Computed values

| crystal | symmetry | system | functional | remark | result | experiment |
|---|---|---|---|---|---|---|
| HSi₃ | - | point defect Va_H× in a sheet, 32 atoms/cell | vdW-DF2 | - | total spin moment ms of the cell 1 μ_B; max. atomic spin moment ms 0.653 μ_B | - |
| AuCd | R-3m | - | DFT (PBEsol) | - | a-axis lattice constant 3.004 angstrom; unit cell dimension c 14.04 angstrom; D_calc 14.04 g/cm^3; avg. NN distance rNN 2.912 angstrom; smallest interatomic separation 2.912 angstrom | AuCd (trigonal, P31m): density = 14.02 g/cm³ (298 K, X-ray density, X-ray diffraction) |
| BiSb3SeTe5 | R3m | - | PBE+D3(BJ) | - | a-axis lattice constant 4.261 angstrom; unit cell dimension c 59.33 angstrom | - |
| In₂O₃ | - | (0001)-oriented film, about 10 Å thick, with gallium in place of the outermost indium | DFT (PBE) | - | avg. NN distance rNN 2.029 angstrom; height difference Δz between the highest and lowest atoms 7.259 angstrom; nearest-neighbour separation between a substitutional atom and the host film 1.815 angstrom | - |
| rock salt NZr | - | - | DFT (PBEsol) | - | a-axis lattice constant 4.552 angstrom; D_calc 7.412 g/cm^3; avg. NN distance rNN 2.276 angstrom; smallest interatomic separation 2.276 angstrom | a = 4.575 Å, density = 7.32 g/cm³ (theoretical density) |
| PtSe₂ | Pa3̄ | - | DFT (PBEsol) | - | N(E) within ~0.4 eV of EF 0.584 states/eV per atom | - |
| AlCNbSi | R3m | - | DFT (PBEsol) | - | a-axis lattice constant 3.029 angstrom; unit cell dimension c 19.77 angstrom | - |
| ScVAs2Br2 | Pm | sheet, 2 layers | DFT-LDA | doubtful | electron affinity (EA) 4.67 eV | - |
| BiSbTe₃ | C2/m | 2D sheet, 1-layer | PBE+D3(BJ) | - | electron affinity (EA) 4.24 eV | - |
| Al₂P₃Sc(112̄0) surface | P6̄m2 | 5.4 Å thick | DFT (PBEsol) | doubtful: it includes the strain energy of another functional's geometry | surface formation energy 1.29 J m⁻² | - |
| epsilon-Ag₃Sn | Pmmn | - | r2SCAN meta-GGA | - | N(E) within ~0.4 eV of EF 0.270 states/eV per atom | - |
| Cu₂Th | P6/mmm | point defect Va_Th×, in the copper-rich limit, using a cell of 36 atoms | DFT (PBEsol) | - | ΔEf 3.20 eV | - |